At the EAM (force field) level, orthorhombic Co3Fe (space group Pmmn) shows a lowest optical phonon at the zone centre (negative if imaginary) of 117.0 cm⁻¹.

At the GW (G0W0@r2SCAN) level, ZnIn3AsTe4 (space group P1) (P1 order with 44% unlike pairs) shows a computed band gap of 1.45 eV.

At the vdW-DF2 level, cubic trivanadium silicide (+0.75% [111] uniaxial strain) shows a computed band gap of 0.00 eV. Experiment gives unstrained V3Si (Pm-3n) a band gap of 0 eV (a metal, no gap).

According to HSE12, tetragonal AuAl3In2Se8 (space group P-4) (in the unit cell of AgAl3In2Se8) has an onset of strong absorption (10 per μm) of 3.381 eV, a reflectance at 589 nm of 21.97 %, a refractive index at 589 nm of 2.763, an extinction coefficient at 589 nm of 0.052, a refractive index at 193 nm of 2.615 and an extinction coefficient at 193 nm of 1.493.

According to AM05, tetragonal V3Rh2Pt (space group P4/mmm) has a density of states within about 0.2 eV of the Fermi level of 1.018 states/eV per atom.

According to DFT-PBEsol, tetragonal Fe2WCSn (space group P4/mmm) has a density of states within about 0.2 eV of the Fermi level of 0.638 states/eV per atom, a spin polarisation near the Fermi level of -38.89 %, a shear modulus (Hill average) of 108.9 GPa, a Young's modulus (Hill average) of 280.6 GPa, an elastic constant C11 of 362.7 GPa and an elastic constant C12 of 164.7 GPa.

At the DFT-PBEsol level, LiHg2GaSe4 (space group I-4) shows a volume of 25.9 Å³ per atom.

At the DFT (r2SCAN) level, orthorhombic Mg2CdSe2Te (space group Cmc2_1) shows a volume of 29.2 Å³ per atom.

According to DFT (LDA), tetragonal HfNi4Zn2Ge (space group P4/mmm) has a computed band gap of 0.00 eV.

At the PBEsol+DMFT level, Hf3CoO (space group Cmcm) shows a largest lasting moment of a d shell in the paramagnet of 0.123 μB, a largest instantaneous moment of a d shell of 1.445 μB and a mass enhancement of the quasiparticles of 1.117.

According to MS0, orthorhombic Mg3TeSe2 (space group Immm) has an energy of formation of -1.15 eV per atom.

According to SevenNet-l3i5 (machine-learned potential), monoclinic BaCa3O12 (space group C2) (remark: without LO-TO splitting) has a top optical phonon of 865 cm⁻¹.

According to AM05, triclinic Sr2MgMoO6 (strontium magnesium molybdate) (space group P-1) has a computed smallest direct gap of 2.271 eV. Experiment gives it an optical gap of 2.7 eV (at room temperature, from the onset of optical absorption).

According to RPA@r2SCAN, Hf4PbC2Se (space group P-6m2) has an energy of formation of -0.98 eV per atom.

According to DFT-PBEsol, monoclinic Y2FeC2 (space group C2/m) (ε_biax = -1.5% in the (001) plane) has a density of states within about 0.2 eV of the Fermi level of 0.599 states/eV per atom, a spin polarisation near the Fermi level of 10.83 %, a largest spin moment on one atom of 0.589 μB, an energy relative to the unstrained cell of 6.016 meV/atom and a mean in-plane stress, positive in tension of -4.154 GPa.

At the MS2 level, tetragonal Cs4CrSe4 (space group I-42m) (in the unit cell of Cs4CrTe4) shows a net moment of 0.22 μB per atom.

According to RS-DDH, rhombohedral NaLuAg2Cl6 (space group R3) (pressure: 6 GPa) has a computed band gap of 5.14 eV.

At the DFT (r2SCAN) level, Ni2InCuSn4 (space group P-3m1) (on the lattice of Ni2PdCuSn4) shows a mean distance to the nearest neighbour of 2.549 Å and a mean distance from the In site to its 8 nearest neighbours of 2.859 Å.

At the hybrid DFT (HSE06) level, K2NiF4-type calcium orthogermanate (space group I4/mmm) (+0.5% [110] uniaxial strain) shows a computed smallest direct gap of 5.607 eV, an energy relative to the unstrained cell of 0.161 meV/atom and a uniaxial stress, positive in tension of 1.107 GPa.

According to DFT (r2SCAN), Zr2Ti2Ru3N7 (space group R3m) has a density of states within about 0.4 eV of the Fermi level of 0.285 states/eV per atom.

According to HSE12s, YTiNi (space group Pnma) (on the lattice of ScTiNi) has a density of states within about 0.4 eV of the Fermi level of 0.576 states/eV per atom.

At the DFT-PBEsol level, monoclinic Fe2Pt3Pd7 (space group C2/m) shows a volume of 14.3 Å³ per atom.

According to DFT (r2SCAN), Zr3PbC (space group Cmcm) (+0.8% biaxial strain in the (010) plane) has a density of states within about 0.2 eV of the Fermi level of 0.478 states/eV per atom, an energy relative to the unstrained cell of 1.435 meV/atom and a mean in-plane stress, positive in tension of 1.415 GPa.

According to HSE06+D3, triclinic C6H12N2PdS4 (space group P-1) (ε_biax = -2% in the (100) plane) has a lattice constant a of 6.597 Å, a lattice constant b of 6.891 Å, a lattice constant c of 7.449 Å, a density of 2.034 g/cm³, a mean distance to the nearest neighbour of 1.274 Å and a shortest distance from Pd to its first shell of neighbours of 2.308 Å. Experimentally, C6H12N2PdS4 (P-1) has a = 6.482, b = 7.034, c = 7.68 Å (295 K, X-ray diffraction, on the paper's own axes).